Computed values

When ZrIrAl5 (P4/mmm, #123) is calculated with DFT-r2SCAN, the ΔH_f is -0.69 eV per atom.
When KCu2InCl8 (P-1, #2) is calculated with r2SCAN+rVV10 shifted to the HSE06 gap, the static refractive index n(0) is 1.77, the ε_∞ is 3.13, the 589 nm refractive index is 1.83, the static electronic birefringence is 0.179, the optical anisotropy Δn (589 nm) is 0.235 and the Abbe number V_d is 14.
When RbK2Sn2Br7 (Imm2, #44) is calculated with r2SCAN+rVV10, the hole effective mass along a is 0.20 mₑ and the c-axis hole effective mass is 1.3 mₑ.
When K2ZrH6 (Ama2, #40) is calculated with r2SCAN shifted to the HSE06 gap, the static refractive index n(0) is 1.88, the ε_∞ is 3.54, the 589 nm refractive index is 1.94, the static electronic birefringence is 0.094, the optical anisotropy Δn (589 nm) is 0.114 and the Abbe number V_d is 20.
When CaAgGa6 (P4/mmm, #123) is calculated with DFT-r2SCAN, the ΔH_f is -0.25 eV per atom.
We ran DFT-r2SCAN on ScCo3Al2 (P-3m1) and found that its mean Bader atomic volume of scandium is 9.3 Å³, its mean Bader atomic volume of cobalt is 17.6 Å³ and its mean Bader atomic volume of aluminum is 6.7 Å³.
We ran r2SCAN shifted to the HSE06 gap on CsNaTiF6 (Pbcm, #57) and found that its n (E ∥ a, λ = 589 nm) is 1.51, its refractive index along the b axis at 589 nm is 1.50 and its real part of the refractive index for E ∥ c at 589 nm is 1.52.
When Y3ScCSb2 (Immm, #71) is calculated with DFT-r2SCAN, the N(E_F) including spin-orbit coupling is 0.57 per eV per atom.
We ran DFT-r2SCAN on CoRhTe4 (P21/c, #14) and found that its minimum Co–Te interatomic distance is 2.66 Å and its minimum Rh–Te interatomic distance is 2.68 Å.
We ran DFT-r2SCAN on Y2Ru2Zn (C2/c, #15) and found that its plasma frequency ω_p is 3.19 eV, its rms electron group velocity at E_F is 3.54 ×10⁵ m/s, its electrical resistivity times electron MFP is 18.2 ×10⁻¹⁶ Ω m², its smallest principal plasma frequency is 2.20 eV, its ħω_p (max) is 3.84 eV and its ρ × λ (best axis) is 13.0 ×10⁻¹⁶ Ω m².
When MgTiCoPt (F-43m, #216) is calculated with DFT-r2SCAN, the ΔH_f is -0.62 eV per atom.
When Ba3Ce2UAs6 (C2/m, #12) is calculated with r2SCAN+rVV10, the volume per atom is 30.7 Å³ per atom.
When K2AgUSe4 (P2/m, #10) is calculated with DFT-HSE06, the theoretical E_g (direct) is 0.68 eV.
We ran DFT-r2SCAN on YPd4Zn8 (I4/mmm, #139) and found that its theoretical band-gap energy is 0.00 eV.
When Li4FeZrO6 (C2, #5) is calculated with r2SCAN+U, the hole effective mass at 16° from the normal to the ab plane is 1.7 mₑ, the m_h* along b is 1.8 mₑ and the m* of holes at 16° from the a-axis is 31 mₑ.
When Ti2MnPtSb2 (R3m) is calculated with DFT-r2SCAN, the orbital-resolved DOS at E_F for Ti 3d (eV⁻¹ per Ti atom) is 0.44, the orbital-resolved DOS at E_F for Mn 3d (eV⁻¹ per Mn atom) is 0.67, the orbital-resolved DOS at E_F for Pt 5d (eV⁻¹ per Pt atom) is 0.066, the orbital-resolved DOS at E_F for Sb 5s (eV⁻¹ per Sb atom) is 0.004 and the orbital-resolved DOS at E_F for Sb 5p (eV⁻¹ per Sb atom) is 0.042.
We ran DFT-r2SCAN on Ta6CrPt (I4/mmm, #139) and found that its lightness (L*) is 81, its CIE 1976 a* coordinate is 2, its b* coordinate in CIELAB colour space is 5 and its C*_ab is 5.
When C4H16Cl4CuN2O2 (C2/c, #15) is calculated with r2SCAN+rVV10, the mean Bader atomic volume of nitrogen is 10.1 Å³, the mean Bader atomic volume of hydrogen is 4.1 Å³, the mean Bader atomic volume of copper is 13.2 Å³, the mean Bader atomic volume of carbon is 7.9 Å³, the mean Bader atomic volume of oxygen is 20.5 Å³ and the mean Bader atomic volume of chlorine is 30.8 Å³.
When K3AlP2 (P-1, #2) is calculated with r2SCAN+rVV10, the mean Bader atomic volume of potassium is 23.4 Å³, the mean Bader atomic volume of aluminum is 8.5 Å³ and the mean Bader atomic volume of phosphorus is 47.1 Å³.
When CsK4I5 (Immm) is calculated with r2SCAN+rVV10, the electron m* (∥ a) is 0.35 mₑ, the m_e*[010] is 0.35 mₑ and the effective mass of electrons along the crystallographic c axis is 0.36 mₑ.
We ran r2SCAN+rVV10 on Cs2PdPt2S4 (Fmmm, #69) and found that its conduction-band density-of-states effective mass is 2.2 mₑ, its effective density of states in the conduction band at room temperature is 8e+19 per cm³, its splitting between the lowest and second-lowest conduction bands is 0.78 eV, its effective mass (holes) is 1.6 mₑ, its valence band DOS mass is 1.5 mₑ and its effective density of states at the valence band edge at room temperature is 4.4e+19 per cm³.
We ran r2SCAN+rVV10 on C16H12N2O4PbS (P-1, #2) and found that its elastic stiffness constant C24 is 1.2 GPa, its elastic stiffness constant C25 is -1.2 GPa, its elastic stiffness constant C26 is -5.3 GPa, its elastic stiffness constant C34 is -1.9 GPa, its elastic stiffness constant C35 is -0.1 GPa and its elastic stiffness constant C36 is -2.7 GPa.
We ran DFT-r2SCAN on RuSi (Immm) and found that its plasma frequency ω_p is 4.19 eV, its rms electron group velocity at E_F is 4.90 ×10⁵ m/s, its electrical resistivity times electron MFP is 14.2 ×10⁻¹⁶ Ω m², its smallest principal plasma frequency is 2.32 eV, its ħω_p (max) is 5.32 eV and its ρ × λ (best axis) is 8.81 ×10⁻¹⁶ Ω m².
When RuI2Br (Ama2, #40) is calculated with r2SCAN+rVV10, the minimum Ru–Br interatomic distance is 2.55 Å and the minimum Ru–I interatomic distance is 2.64 Å.
When Cu2Se (copper(I) selenide) (P43212, #96) is calculated with DFT-r2SCAN, the volume per atom is 16.3 Å³ per atom. As measured, Cu2Se (F-43m) has a volume of 16.60 Å³/atom (diffraction).
When Ca2Rh3IrP4 (P-4m2, #115) is calculated with DFT-HSE06, the theoretical E_gap with SO coupling is 0.00 eV.
We ran r2SCAN+U on KFe(SeO4)2 (C2/m, #12) and found that its ΔH_f is -1.24 eV per atom.
When Mo3IrB3 (Cmcm) is calculated with DFT-r2SCAN, the interband ε_2 at 0.5 eV is 91, the interband ε_2 at 0.75 eV is 72, the interband ε_2 at 1 eV is 59, the interband ε_2 at 1.25 eV is 47, the interband ε_2 at 1.5 eV is 41 and the interband ε_2 at 2 eV is 29.
We ran DFT-r2SCAN on Sc3Zr3CuTe2 (P-62m, #189) and found that its ΔH_f is -0.61 eV per atom.
We ran DFT-r2SCAN on TaV2Mo2 (R-3m, #166) and found that its rigidity modulus is 76.0 GPa, its elastic modulus (E) is 205 GPa, its Poisson ratio (ν) is 0.35, its mass density is 10.4 g/cm^3, its bulk modulus is 224 GPa and its universal elastic anisotropy index is 0.70.
We ran DFT-r2SCAN on TiNi4Ge (C2/m, #12) and found that its orbital-resolved DOS at E_F for Ti 3d (eV⁻¹ per Ti atom) is 0.70, its orbital-resolved DOS at E_F for Ni 3d (eV⁻¹ per Ni atom) is 0.48, its orbital-resolved DOS at E_F for Ge 4s (eV⁻¹ per Ge atom) is 0.030 and its orbital-resolved DOS at E_F for Ge 4p (eV⁻¹ per Ge atom) is 0.29.
We ran DFT-r2SCAN on ScMg3In (R3m, #160) and found that its first-neighbor distance r(Mg–Mg) is 2.96 Å, its minimum Sc–In interatomic distance is 3.00 Å and its minimum Mg–In interatomic distance is 3.05 Å.